{"formula": "Cu₂O₂Sr", "sg": "No. 141", "xc": "rSCAN", "calculated band gap [eV]": 2.14, "experimental value": "band gap = 3.3 eV"}
{"formula": "AsIn₂Sb", "sg": "No. 216", "xc": "SCAN", "calculated band gap [eV]": 0.00, "experimental value": "InAs0.50Sb0.50 (alloy, zinc blende, F-43m): band gap = 0.11 eV (film, 5 K, magneto-infrared transmission)"}
{"formula": "BiCl₆InRb₂", "sg": "No. 225", "xc": "DFT (LDA)", "calculated band gap [eV]": 0.23}
{"formula": "Co₂CuNi₂PtSi₆", "sg": "No. 6", "xc": "DFT (LDA)", "calculated band gap [eV]": 0.00}
{"formula": "fct FePt", "case": "at 4 GPa", "xc": "HSE03", "calculated band gap [eV]": 0.00}
{"formula": "Ag₄GeS₆Si", "sg": "No. 1", "case": "+2% uniaxial strain along [100]", "xc": "DFT (r2SCAN)", "calculated band gap [eV]": 1.16}
{"formula": "Ga2Al4AsBi5", "sg": "P3m1", "case": "on the lattice of Ga2Al4AsSb5", "xc": "DFT (r2SCAN)", "calculated band gap [eV]": 0.00}
{"formula": "CrPt₄", "sg": "No. 87", "xc": "DFT (LDA)", "remark": "not the ground state", "calculated band gap [eV]": 0.00}
{"formula": "Cs₂F₆LiN", "sg": "No. 225", "case": "at 3 GPa", "xc": "hybrid DFT (HSE06)", "calculated band gap [eV]": 4.12}
{"formula": "HfTe₆TiV", "sg": "No. 156", "case": "+1.6% biaxial strain in the (0001) plane", "xc": "rev-vdW-DF2", "calculated band gap [eV]": 0.00}
{"formula": "Ag₂BaF₈Ir", "sg": "No. 10", "case": "+4.5% biaxial strain in the (100) plane", "xc": "hybrid DFT (HSE06)", "calculated band gap [eV]": 1.52}
{"formula": "fcc Fe", "case": "-1.5% uniaxial strain along [110]", "xc": "hybrid DFT (HSE06)", "calculated band gap [eV]": 0.00, "experimental value": "unstrained Fe (gamma, Fm-3m): band gap = 0 eV (metallic, no gap)"}
{"formula": "S₂Zr", "sg": "No. 186", "case": "-1% biaxial strain in the (0001) plane", "xc": "DSH", "calculated band gap [eV]": 1.93, "experimental value": "unstrained S2Zr (C6, P-3m1): band gap = 1.68 eV (indirect)"}
{"formula": "N₂OZr₂", "sg": "No. 139", "case": "+1% biaxial strain in the (100) plane", "xc": "hybrid DFT (HSE06)", "calculated band gap [eV]": 2.79}
{"formula": "hexagonal Li3Sb", "sg": "P63/mmc", "case": "+1.2% biaxial strain in the (0001) plane", "xc": "PBE0@PBE", "calculated band gap [eV]": 1.59, "experimental value": "unstrained Li3Sb (α, Na3As type, P63/mmc): band gap = 1.0 eV (thermal gap, approximate)"}
{"formula": "Bi₂SbTe₃", "sg": "No. 164", "case": "-4.5% uniaxial strain along [0001]", "xc": "HSEsol", "calculated band gap [eV]": 0.00}
{"formula": "Ba3Au2Zn2P4", "sg": "P-3m1", "case": "-2% biaxial strain in the (0001) plane", "xc": "hybrid DFT (HSE06)", "calculated band gap [eV]": 0.00}
{"formula": "CuAlSSe", "sg": "I212121", "case": "+1% biaxial strain in the (010) plane", "xc": "DFT (LDA)", "calculated band gap [eV]": 1.48}
{"formula": "As₄Hf₂Ni₄Zr", "sg": "No. 121", "case": "on the lattice of Hf2ZrNi4Sb4", "xc": "HISS", "calculated band gap [eV]": 0.86}
{"formula": "C18H4Cl4N4S4", "sg": "P-1", "case": "at 1.5 GPa", "xc": "HSE06+D3", "calculated band gap [eV]": 1.84}
{"formula": "CuCoF4", "sg": "Immm", "xc": "DFT (LDA)", "calculated band gap [eV]": 0.00}
{"formula": "C40 CrSi₂", "sg": "No. 180", "xc": "LC-ωPBE", "calculated band gap [eV]": 5.88, "experimental value": "band gap = 0.3 eV (300 K)"}
{"formula": "C₄Ti₃W₃", "sg": "No. 156", "xc": "HSE03", "calculated band gap [eV]": 0.00}
{"formula": "F₈MgO₂V₂", "sg": "No. 12", "xc": "CAM-B3LYP", "calculated band gap [eV]": 8.86}
{"formula": "Al₂O₄Zn spinel", "sg": "No. 227", "xc": "DD-r2SCANH", "calculated band gap [eV]": 7.52}
{"formula": "B₂CPt₂Y", "sg": "No. 139", "case": "+2% uniaxial strain along [001], other dimensions held", "xc": "DFT-PBEsol", "calculated band gap [eV]": 0.00, "experimental value": "unstrained B2CPt2Y (LuNi2B2C type, I4/mmm): band gap = 0 eV (a metal, no gap)"}
{"formula": "AlB2", "sg": "P6/mmm", "case": "-2% uniaxial strain along [1-100]", "xc": "GW (G₀W₀@PBEsol)", "calculated band gap [eV]": 0.00}
{"formula": "Cu₂GeS₂Se₂Zn", "sg": "No. 42", "xc": "r2SCAN0", "calculated band gap [eV]": 2.18, "experimental value": "Cu2GeS2Se2Zn (alloy, I-4): band gap = 1.69 eV (film, external quantum efficiency edge)"}
{"formula": "NbPt₂SSe₅", "sg": "No. 156", "xc": "rev-vdW-DF2", "calculated band gap [eV]": 0.00}
{"formula": "thortveitite-type In₂O₇Si₂", "case": "+0.8% uniaxial strain along [001]", "xc": "DFT (r2SCAN)", "calculated band gap [eV]": 3.60}
{"formula": "KNa4Br5", "sg": "Immm", "xc": "AM05", "calculated band gap [eV]": 4.09}
{"formula": "Pb3MgHg2Te6", "sg": "Cmmm", "case": "at 2 GPa", "xc": "hybrid DFT (HSE06)", "calculated band gap [eV]": 0.00}